Q: What does BLYP give for chalcopyrite cadmium silicon diphosphide?
A: The energy of formation is -0.2 eV/atom.
Experiment gives it a formation enthalpy of -108.8 kJ/mol.

Q: What does HSEsol give for santarosaite (copper(II) metaborate)?
A: The theoretical least direct gap is 3.70 eV.
As measured, it has an optical gap of 4.0 eV (roughly, the edge of charge-transfer absorption, at an unstated temperature).

Q: What does r²SCAN give for calcium metavanadate (space group C2/m, #12)?
A: The energy of formation is -2.8 eV/atom.
In the lab, it shows a formation enthalpy of -2335.5 kJ/mol (298 K).

Task: estimate the r2SCAN+D3 result for NiAs-type PtSn.
Answer: volume 20 Å³/atom
Experimentally, it has a volume of 19.81 Å³/atom (diffraction).

Q: What does rVV10 give for cubic Laves phase ZrFe2?
A: The net moment is 1.0 μB/atom.
In experiments on it, the net moment is 1.05 μB/atom (at 4.2 K).

Q: What does vdW-DF2 give for potassium orthotungstate (space group C2/m, #12)?
A: The theoretical least direct gap is 4.47 eV.

Task: estimate the HSE06+D3 result for Ba2BiFeS5 (space group Pnma).
Answer: energy of formation -1.5 eV/atom

Q: What does LAK give for LaOs4Sb12 (space group Im-3)?
A: The longitudinal speed of sound is 4.36 km/s, the transverse speed of sound is 2.53 km/s and the Debye temperature is 283 K.
Measurements on it find a Debye temperature of 270 K (single crystal, calorimetric, relaxation calorimetry).

Q: What does RPBE give for chalcopyrite zinc silicon diarsenide?
A: The static permittivity is 15.

Task: estimate the r2SCAN-L result for skutterudite CeFe4P12.
Answer: spin moment of Ce 0.00 μB

Q: What does optB86b-vdW give for rock-salt rubidium hydride?
A: The energy of formation is -0.3 eV/atom.
Measurements on it find a formation enthalpy of -54.4 kJ/mol (298 K).

Task: estimate the r²SCAN result for vanadium trichloride (space group R-3, #148).
Answer: cohesive energy 3.76 eV per atom
When VCl3 (R-3) is measured, the cohesive energy is 3.76 eV per atom (heats of formation).

Task: estimate the vdW-DF3-opt2 result for olivine-type cadmium orthogermanate (space group Pnma, #62).
Answer: theoretical least direct gap 1.08 eV

Task: estimate the HSEsol result for titanium aluminium carbide 312 MAX phase.
Answer: lattice constant a 3.037 Å and lattice constant c 18.418 Å
In the lab, it shows a = 3.062, c = 18.544 Å (powder XRD).

Q: What does GGA-PBE give for LiZnN (space group F-43m)?
A: The energy of formation is -0.3 eV/atom.
Experimentally, LiZnN (F-43m) has a formation enthalpy of -137 kJ/mol (powder, high-temperature oxide melt drop solution calorimetry).

Q: What does GGA-PBE give for chalcopyrite silver gallium ditelluride?
A: The lattice constant a is 6.409 Å and the lattice constant c is 12.321 Å.
As measured, it has a = 6.288, c = 11.949 Å (chalcopyrite).

Q: What does revTPSS give for B2 YRh?
A: The net moment is 0.0 μB/atom.

Q: What does AM05 give for UAl3 (space group Pm-3m)?
A: The energy of formation is 0.0 eV/atom.
In the lab, it shows a formation enthalpy of -27.3 kcal/mol (298 K).

Q: What does vdW-DF-cx give for Fe2B2O5 (space group P-1)?
A: The energy of formation is -1.8 eV/atom.

Q: What does rev-vdW-DF2 give for clinopyroxene LiCrGe2O6 (space group P21/c, #14)?
A: The energy of formation is -1.9 eV/atom.

Q: What does optB88-vdW give for vanadium oxymonochloride (space group Pmmn, #59)?
A: The energy of formation is -2.1 eV/atom.
Measurements on it find a formation enthalpy of -607 kJ/mol (298.15 K).

Q: What does optB88-vdW give for rock-salt LaN (space group Fm-3m)?
A: The longitudinal speed of sound is 5.69 km/s, the transverse speed of sound is 3.20 km/s and the Debye temperature is 400 K.
When it is measured, the Debye temperature is 300 K (B1, calorimetric, computed per mole of metal atoms only, low-temperature specific heat).

Task: estimate the revPBE+D3 result for PdCrO2 (space group R-3m, #166).
Answer: isotropic shear modulus 64.0 GPa, isotropic Young's modulus 171 GPa, isotropic Poisson's ratio 0.336, elastic constant C11 220 GPa, elastic constant C12 95.9 GPa and elastic constant C13 140 GPa

Q: What does SCAN give for pyrite-type PtSb2 (space group Pa-3)?
A: The bulk modulus is 124 GPa.